First-principles data

trigonal ordered Ge₀.₆₂₅Si₀.₃₇₅ in P3m1, trigonal, -3.6% uniaxial deformation along [0001] | PBEsol (remark: without LO-TO splitting) | top zone-centre optical mode: 477 cm-1
trigonal Ru₇Rh₃ in P3m1, trigonal | PBEsol | cell volume per atom: 13.4 Å³/atom
2H-tungsten diselenide, -1% (0001) biaxial strain | LDA | hole effective mass (harmonic mean over directions): 0.723 m_0; vs measured: WSe2 (2H (Bernal-stacked) bilayer, P63/mmc): hole mass = 0.38 m_e (few layers, 2 layers, scanning SET compressibility)
orthorhombic lithium indium oxide (LiInO₂) in Pna2₁, orthorhombic, at p = 4 GPa | PBEsol | calculated minimum vertical band gap: 1.604 eV
tetragonal ordered GaP₀.₅Sb₀.₅ in P-4m2, tetragonal, +1.5% biaxial (001) strain at constant perpendicular cell length | PBE0 | calculated bandgap: 1.48 eV
tetragonal Co₂IrPd₂Si₅ in P4mm, tetragonal | PBE (remark: doubtful: it includes the strain energy of another functional's geometry) | E_f: -0.28 eV atom⁻¹
PbCdS2 in P3m1, at 1.5 GPa | GLLB-SC | electron effective mass: 0.46 m_0
tetragonal Ba₃SnTi₂O₉ in P4/mmm, tetragonal, -0.5% (100) biaxial strain | PBE | strain energy: 0.643 meV atom⁻¹ | average in-plane normal stress (+ tensile, − compressive): -1.535 GPa
CaCl2-type calcium bromide, -0.5% uniaxial deformation along [010] | HSE06@PBE | calculated bandgap: 5.98 eV
orthorhombic LiCuO₄ in Amm2, orthorhombic | PBE | electronic density of states near the Fermi level (within about 0.2 eV): 0.746 states/eV per atom
trigonal Mg₃SSe₂ in P3m1, trigonal | LDA | electron effective mass: 0.19 m_0
orthorhombic ZrRuCo₅Ge₆ in Cmm2, orthorhombic | PBEsol | electronic density of states near the Fermi level (within about 0.4 eV): 0.752 states/eV per atom
trigonal ScInAlN₃ in P3m1, trigonal, +1% (0001) biaxial strain | PBEsol | εzz (z normal to the (0001) plane): -0.454 %
monoclinic TaNbO₅ in P2/m, monoclinic | PET-MAD-S 1.6 (machine-learned potential) | cell volume per atom: 13.8 Å³/atom
hexagonal Ta₃Al₃C₅ in P6₃/mmc, hexagonal, -1% uniaxial deformation along [1-100] | MACE-MPA-0 (machine-learned potential) | strain energy: 1.371 meV atom⁻¹ | stress along the uniaxial loading direction (positive for tension): -3.912 GPa
B2 NiGa | PBE | cell volume per atom: 12.4 Å³/atom; vs measured: volume = 12.02 Å³/atom (diffraction)
hexagonal AgSn₂ in P6/mmm, hexagonal, keeping the AgBi₂ lattice | PBE | average distance from each atom to its closest neighbor: 3.214 Å | ⟨d⟩ from the Sn site to its 11 NNs: 3.420 Å
cubic cesium cadmium bromide | PBEsol+D3 (remark: doubtful) | hole effective mass (harmonic mean over directions): 0.460 m_0
tetragonal Sr₂SnZrO₆ in P4/mmm, tetragonal, at p = 9 GPa | PBEsol | ΔV/V0: -4.842 %
cubic Cd₃WS₆ in Fm-3m, cubic | TPSS | calculated bandgap: 0.00 eV
trigonal Ti₈Mo₄CN₃ in P-3m1, trigonal, at p = 12 GPa | r2SCAN | length of lattice vector a: 2.872 Å | unit-cell edge length c: 27.94 Å | volumetric mass density: 6.830 g/cm^3 | average distance from each atom to its closest neighbor: 2.244 Å | shortest Mo–neighbor distance in the first coordination shell: 2.814 Å | distance from molybdenum to the furthest atom in its first coordination sphere: 2.872 Å
tetragonal VIr, +1.5% biaxial (001) strain at constant perpendicular cell length | PBE | electronic density of states near the Fermi level (within about 0.2 eV): 1.159 states/eV per atom | mean Fermi velocity ⟨vF⟩: 4.025 10⁵ m/s | average in-plane normal stress (+ tensile, − compressive): 7.985 GPa
Na3LiS4 in P-3m1, +2.4% biaxial strain in the (0001) plane | LDA | calculated bandgap: 1.24 eV
calomel (mercury(I) chloride), +2% biaxial (100) strain at constant perpendicular cell length | r2SCAN+D3(BJ) | average distance from each atom to its closest neighbor: 2.466 Å | shortest Hg–neighbor distance in the first coordination shell: 2.466 Å | distance from mercury to the furthest atom in its first coordination sphere: 2.587 Å
defect chalcopyrite CdAl2Te4 in I-4, -3% biaxial strain in the (001) plane | LDA | length of lattice vector a: 5.861 Å | unit-cell edge length c: 12.06 Å | volumetric mass density: 5.424 g/cm^3 | average distance from each atom to its closest neighbor: 2.623 Å | shortest Al–neighbor distance in the first coordination shell: 2.599 Å | distance from aluminum to the furthest atom in its first coordination sphere: 2.617 Å; vs measured: unstrained CdAl2Te4 (defect chalcopyrite (uncertain), I-4): a = 6.011, c = 12.21 Å (298 K); unstrained CdAl2Te4 (defect chalcopyrite, I-4): density = 5.1 g/cm³ (structure uncertain)
cubic gallium nitride | GW (G0W0 from PBE) | calculated minimum vertical band gap: 2.924 eV; vs measured: band gap = 3.3 eV (cubic)
trigonal SnSi₂ in P-3m1, trigonal | LAK | electronic density of states near the Fermi level (within about 0.2 eV): 0.196 states/eV per atom
TaVC2 in P-6m2 | PET-OMAD-S (machine-learned potential) | cell volume per atom: 9.8 Å³/atom
trigonal ordered Si₁.₅Ge₀.₅C in P3m1, trigonal | TPSS (remark: doubtful: it includes the strain energy of another functional's geometry) | E_f: 0.14 eV atom⁻¹
orthorhombic Lu₂Ni₂O₅ in Pbam, orthorhombic | r2SCAN | largest single-site spin moment (m_max): 1.580 μ_B
sulvanite Cu3NbS4 in P-43m | PBE | νH: 0.232 | polycrystalline longitudinal sound velocity: 4.305 km/s | shear sound speed (polycrystalline): 2.543 km/s | elastic Debye temperature θD: 302.6 K
tetragonal CuAgCl₂ in P-4m2, tetragonal, at p = 2 GPa | PBE+D4 | wavenumber of the lowest-lying optical phonon at the Brillouin zone centre (negative if imaginary): -37.00 cm-1